Calculated properties

According to GGA-PBE, TaRuZn2 (Fm-3m) has a volume of 14.6 Å³ per atom.
At the GGA-PBE level, intermetallic Fe₂CoNi (Amm2) shows a volume of 11.4 Å³ per atom.
According to GGA-PBEsol, AlV2O4 (Fd-3m) (started as Imma) (remark: not the ground state; doubtful) has a volume of 9.6 Å³ per atom. As measured, it has a volume of 9.82 Å³/atom (diffraction).
According to GGA-PBEsol, PbGe (lead germanide) (F4̄3m) has a volume of 31.4 Å³ per atom.
At the GFN1-xTB (tight binding) level, SnGe (Pmma) shows a volume of 28.3 Å³ per atom.
According to GFN1-xTB (tight binding), Ga₂AlPAs₂ (I4̄m2) (-3.6% biaxial strain in the (100) plane) has a volume of 21.7 Å³ per atom.
At the MACE-MPA-0 (machine-learned potential) level, Al2AsSb (R3m) (+1.5% biaxial strain in the (0001) plane) shows a volume of 26.9 Å³ per atom.
According to GGA-PBEsol, Ta₂Te₅ (tantalum telluride) (I4/mmm) has a volume of 49.8 Å³ per atom.
According to rev-vdW-DF2, WMo₃Se₈ (tungsten molybdenum selenide) (Pm) has a volume of 21.0 Å³ per atom.
At the r2SCAN meta-GGA level, γ-TiCu (P4/nmm) shows a volume of 14.1 Å³ per atom. In experiments on it, the volume is 14.22 Å³/atom (diffraction).
According to GGA-PBEsol, MgCd₃Zn₃Se₇ (magnesium cadmium zinc selenide) (R3m) (+1.5% biaxial strain in the (0001) plane) has a volume of 25.8 Å³ per atom.
According to PET-OMat-S (machine-learned potential), Fe2PtNi (Pmmm) (+4.5% biaxial strain in the (010) plane) has a volume of 13.1 Å³ per atom.
According to PBE+U, MgMnRu₃O₈ (magnesium manganese ruthenium oxide) (P6₃mc) has a volume of 11.8 Å³ per atom.
At the PET-OMat-S (machine-learned potential) level, Mn₃SnN (manganese tin nitride) (R3̄m) (+1% biaxial strain in the (0001) plane) shows a volume of 12.4 Å³ per atom.
At the PET-MAD-S 1.6 (machine-learned potential) level, Ta₄AlTe₄Se₄ (F4̄3m) shows a volume of 25.7 Å³ per atom.
According to PBE+D3(BJ), ZrTe₂ (zirconium telluride) (P3̄m1) has a volume of 28.4 Å³ per atom.